Simulation summary

rVV10 gives 1T-PtS2 (space group P-3m1, no. 164) (+6.75% shear strain between [11-20] and [0001]) a computed Eg^dir of 0.502 eV.
DFT (PBEsol) predicts that BaTiS3 (space group P4mm, no. 99) has an enthalpy of formation of -1.71 eV atom⁻¹.
DFT (PBEsol) predicts that ordered Cd0.2Hg0.4Zn0.4Se (space group R3m, no. 160) has an enthalpy of formation of -0.43 eV atom⁻¹.
PET-OMAD-S (machine-learned potential) gives AgCuHgPbS4 (space group I-4, no. 82) a wavenumber of the lowest-lying optical phonon at the Brillouin zone centre (negative if imaginary) of 35.96 cm^-1.
rev-vdW-DF2 predicts that PtSSe (space group P6_3mc, no. 186) (on the lattice of HfSSe) has a C44 of 3.02 GPa.
PBE+U predicts that Rb3Ni2F9 (space group P63/mmc) has a volume of 16.7 Å³ per atom.
HSE06+BSE predicts that ordered Mg1.5Zn0.5InPN4 (space group P1, no. 1) has an index of refraction n at a wavelength of 589 nm accounting for electron-hole attraction of 2.268.
PBEsol+DMFT predicts that RhSb3Se3S5 (space group Cm) has a largest local d moment surviving at long times in the paramagnet of 0.043 μB, a largest instantaneous d-electron local moment of 1.206 μB and a quasiparticle mass renormalization of 1.008.
hybrid DFT (HSE06) gives SrBi2O6 (space group P-31m) a computed band-gap energy of 2.70 eV. In experiments on SrBi2O6 (P-31m), the optical gap is 2.0 eV (diffuse reflectance).
DFT (PBEsol) predicts that Zr5GaGe2 (space group I4/mcm, no. 140) has an enthalpy of formation of -0.75 eV atom⁻¹.
DFT (PBEsol) gives UAgSb2 (space group P4/nmm, no. 129) a bulk modulus B of 87 GPa.
rev-vdW-DF2 predicts that Ti2F3Br3 (space group Amm2, no. 38) has a volume of 23.0 Å³ per atom.
hybrid DFT (HSE06) predicts that Cs3VTe4 (space group I-43m, no. 217) has an enthalpy of formation of -0.87 eV atom⁻¹.
HISS predicts that C3H3BrN2O3 (space group P2_1/m, no. 11) (+1% biaxial strain in the (001) plane) (remark: doubtful) has a hole effective mass (harmonic mean over directions) of 2.679 mₑ.
HSE06+D3(BJ) predicts that SnTeS4 (space group P2/m, no. 10) has a computed band-gap energy of 1.31 eV.
r2SCAN+rVV10 predicts that IrI3 (space group R-3, no. 148) has an enthalpy of formation of -0.50 eV atom⁻¹.
DFT-LDA predicts that Ba2PtCu (space group R3m, no. 160) (-2.25% biaxial strain in the (0001) plane, other dimensions held) has a D(E) averaged from about 0.2 eV below to about 0.2 eV above EF of 0.986 states/eV per atom, an avg. Fermi velocity vF of 2.688 10⁵ m/s, a strain energy Es of 9.501 meV atom⁻¹ and an average of the two in-plane principal stresses (tension taken as positive) of -2.065 GPa.
DFT (r2SCAN) predicts that Pd4CoNiIn6 (space group I4/mmm, no. 139) has a D(E) averaged from about 0.4 eV below to about 0.4 eV above EF of 0.332 states/eV per atom, a spin polarization near EF of -12.69 % and a maximum atom-resolved spin moment of 1.616 μB.
MACE-MPA-0 (machine-learned potential) predicts that Ni2MnSb (space group Pm-3m, no. 221) (-3.6% biaxial strain in the (001) plane) has a volume of 14.3 Å³ per atom. In the lab, unstrained Ni2MnSb (Fm-3m) shows a volume of 13.50 Å³/atom (diffraction).
DFT (r2SCAN) gives ThMn2Si2 (space group I4/mmm, no. 139) (spins up-up-down) a D(E) averaged from about 0.4 eV below to about 0.4 eV above EF of 0.485 states/eV per atom, a spin polarization near EF of -2.67 % and a maximum atom-resolved spin moment of 2.304 μB. Experimentally, ThMn2Si2 (tetragonal, I4/mmm) has an ordered moment of 1.75 μB (for Mn).
TM gives Li5SbO4 (space group C2/m) (remark: doubtful: it includes the strain energy of another functional's geometry) an enthalpy of formation of -1.68 eV atom⁻¹.
HSE06+D3 gives ScTeCl (space group Pmmn, no. 59) a density ρ of 3.955 g/cm3, an average nearest-neighbor distance ⟨dNN⟩ of 2.646 Å, a lattice parameter a of 3.886 Å, a b-axis lattice constant of 5.805 Å, a unit-cell parameter c of 7.742 Å and an average distance from the Te site to its 4 nearest neighbors of 2.907 Å.
DFT (r2SCAN) gives IrBi2 (space group C2/m, no. 12) a wavenumber of the lowest-lying optical phonon at the Brillouin zone centre (negative if imaginary) of 51.78 cm^-1.
DFT (PBEsol) gives CdZn4S2Se3 (space group Imm2) a hole effective mass (harmonic mean over directions) of 0.274 mₑ, a G_Hill of 26.85 GPa, a Hill-averaged Young's modulus of 71.03 GPa, an isotropic Poisson ratio (VRH) of 0.323 and a speed of sound (longitudinal, polycrystalline) of 4.499 km s⁻¹.